We ran DFT (PBEsol) on monoclinic Au$_5$Ta in C2/m (biaxially strained by +3% in the (001) plane, cell otherwise fixed) (remark: without LO-TO splitting) and found that its ω$_{max}$(Γ) is 142 1/cm. When trigonal ordered LiBa$_{0.5}$Ca$_{0.5}$Sb in P$\bar{3}$m1 is calculated with DFT (PBEsol) (remark: without LO-TO splitting), the ω$_{max}$(Γ) is 367 1/cm. We ran PET-OMat-S (machine-learned potential) on TaFe2Ni in P4/mmm (at 2.5 GPa) (remark: without LO-TO splitting) and found that its ω$_{max}$(Γ) is 271 1/cm. We ran HSEsol on cubic PdRu$_7$ in Im$\bar{3}$m (remark: without LO-TO splitting) and found that its ω$_{max}$(Γ) is 254 1/cm. When tetragonal AgPd$_2$Lu in P4/mmm (using the ScPd$_2$Ag cell parameters) is calculated with DFT (PBEsol) (remark: without LO-TO splitting), the ω$_{max}$(Γ) is 207 1/cm. We ran N12 on monoclinic niobium diarsenide (NbAs$_2$) in C2/m (biaxial ε$_∥$ = -1.5%, (100) plane) (remark: without LO-TO splitting) and found that its ω$_{max}$(Γ) is 315 1/cm. Measurements on unstrained NbAs2 (monoclinic, C2/m) find a highest zone-centre phonon of 300 cm⁻¹ (single crystal, 10 K, polarized Raman scattering). When tetragonal Sn$_2$Ru$_2$LaCa in P4mm is calculated with HSE12s (remark: without LO-TO splitting), the ω$_{max}$(Γ) is 226 1/cm. We ran DFT (PBEsol) on tetragonal ZnLaSi in I$\bar{4}$m2 (remark: without LO-TO splitting) and found that its ω$_{max}$(Γ) is 400 1/cm. When Ga2AlAsSb2 in I-4m2 (-3% uniaxial strain along [110], other dimensions held) is calculated with r2SCAN meta-GGA (remark: without LO-TO splitting), the ω$_{max}$(Γ) is 289 1/cm. When orthorhombic PbSi$_3$CGe$_3$ in Amm2 (biaxial ε$_∥$ = +2.25%, (010) plane) is calculated with r2SCAN meta-GGA (remark: without LO-TO splitting), the ω$_{max}$(Γ) is 598 1/cm. When tetragonal CaIr$_2$SiPb in I4mm is calculated with HSE06 hybrid DFT (remark: without LO-TO splitting), the ω$_{max}$(Γ) is 392 1/cm. We ran r2SCAN+D3(BJ) on NaLi2BrI2 in I4/mmm (at 3 GPa) (remark: without LO-TO splitting) and found that its ω$_{max}$(Γ) is 222 1/cm. We ran HSE06 hybrid DFT on tetragonal ordered Fe$_3$Sn$_{0.5}$Ge$_{0.5}$ in P4/mmm (using the Fe$_6$AlGe cell parameters) (remark: without LO-TO splitting) and found that its ω$_{max}$(Γ) is 314 1/cm. When hexagonal PdSrP in P6$_3$/mmc is calculated with PET-OMAD-S (machine-learned potential) (remark: without LO-TO splitting), the ω$_{max}$(Γ) is 319 1/cm. When rhombohedral AlGa$_3$N$_3$Sb in R3m is calculated with r2SCAN meta-GGA (remark: without LO-TO splitting), the ω$_{max}$(Γ) is 713 1/cm. We ran r2SCAN meta-GGA on Sr2OPo in P4/nmm (remark: without LO-TO splitting) and found that its ω$_{max}$(Γ) is 383 1/cm. When rhombohedral LaRbK$_2$I$_6$ in R3 is calculated with DFT (PBEsol) (remark: without LO-TO splitting), the ω$_{max}$(Γ) is 135 1/cm. We ran HSE06 hybrid DFT on tetragonal RhZrTi$_2$ in P4/mmm (remark: without LO-TO splitting) and found that its ω$_{max}$(Γ) is 274 1/cm. When orthorhombic Li$_2$RbF$_3$ in Immm is calculated with SevenNet-l3i5 (machine-learned potential) (remark: without LO-TO splitting), the ω$_{max}$(Γ) is 431 1/cm. When Cs2NaInH6 in Fm-3m (at 3 GPa) is calculated with DFT (PBEsol) (remark: without LO-TO splitting), the ω$_{max}$(Γ) is 1418 1/cm. We ran PET-OMat-S (machine-learned potential) on tetragonal Al$_3$Cu$_4$Hf in P4/mmm (remark: without LO-TO splitting) and found that its ω$_{max}$(Γ) is 309 1/cm. When monoclinic manganese niobate (MnNb$_2$O$_6$) in C2/m is calculated with DFT (PBEsol) (remark: without LO-TO splitting), the ω$_{max}$(Γ) is 808 1/cm. We ran N12 on rhombohedral Al$_5$In$_2$As$_4$Sb$_3$ in R3m (remark: without LO-TO splitting) and found that its ω$_{max}$(Γ) is 376 1/cm. We ran r2SCAN meta-GGA on BaPbF6 in R-3m (remark: without LO-TO splitting) and found that its ω$_{max}$(Γ) is 531 1/cm.